Simulation summary

Calculations on Ge3Si2Sn3 in P3m1 with LDA yield a theoretical band gap of 0.00 eV. With PBEsol, we obtain for Li2HOI in Pnma (+3.6% shear strain between [100] and [010]) a theoretical band gap of 4.19 eV. With HSE06, we obtain for Mg3CdO4 in Pm-3m (remark: doubtful: the step to a band edge, which was taken from another method's bands, may not hold here) a theoretical band gap of 2.62 eV. With LDA, we obtain for wurtzite gallium(III) phosphide in P63mc a theoretical band gap of 1.27 eV. When GaP (wurtzite, P63mc) is measured, the band gap is 2.13 eV (nanostructure, 4 K). With PBE, we obtain for GeN8Si2Sn3 in Pm (+3% equibiaxial strain in (001)) a theoretical band gap of 1.23 eV. Calculations on Si4TiW2Zr in Pmm2 (keeping the TiW2TaSi4 lattice) with PBE yield a theoretical band gap of 0.00 eV. With PBEsol, we obtain for Al5B3N8 in Cm a theoretical band gap of 4.13 eV. With LDA, we obtain for TiPdSi4 in F222 (at 20 GPa) a theoretical band gap of 0.00 eV. Calculations on CaMnO2 in I41/amd with LDA yield a theoretical band gap of 0.92 eV. With optB88-vdW, we obtain for Al2TeSe in Cm a theoretical band gap of 1.07 eV. Calculations on PtRu in P4/mmm with LDA yield a theoretical band gap of 0.00 eV. Calculations on InGa2Al3Sb6 in Cm with rSCAN yield a theoretical band gap of 0.94 eV. Calculations on pyrite-type stannic oxide (at a pressure of 8 GPa) with r2SCAN yield a theoretical band gap of 1.67 eV. In the lab, SnO2 (P42/mnm) at ambient pressure shows a band gap of 3.6 eV (bulk). Calculations on O5STi in Pnma with r2SCAN+D3(BJ) yield a theoretical band gap of 2.53 eV. With HSE06, we obtain for GeSi7Sn4 in Pm (-3% equibiaxial strain in (001)) a theoretical band gap of 0.56 eV. With HSE06@PBE, we obtain for Ag3I4Na in P-43m a theoretical band gap of 2.89 eV.